DFT results

We ran HSE06 on YCa<sub>2</sub>AgS<sub>4</sub> [#65] and found that its calculated bandgap energy is 3.06 eV.

We ran HSE06 on BiAu<sub>2</sub>Cs [#129] and found that its calculated bandgap energy is 0.88 eV.

We ran an optimally tuned hybrid with spin-orbit coupling on PbAs<sub>2</sub>O<sub>6</sub> [#162] and found that its calculated bandgap energy is 4.52 eV.

We ran HSE06 on TaTiScO<sub>6</sub> [#7] and found that its calculated bandgap energy is 4.80 eV.

When Zr<sub>2</sub>GaLu<sub>3</sub>F<sub>20</sub> [#1] is calculated with r2SCAN, the calculated bandgap energy is 6.32 eV.

When LiBe2BS4 [I-42m] is calculated with GW (G₀W₀@r2SCAN), the calculated bandgap energy is 4.50 eV.

We ran HSE06+D3 on Li<sub>2</sub>NaSF [#123] and found that its calculated bandgap energy is 4.88 eV.

Measurements on SnSeS (alloy, P-3m1) find a band gap of 1.59 eV (nanostructure, diffuse reflectance). We ran HSE06 on SnSeS [#10] and found that its calculated bandgap energy is 1.48 eV.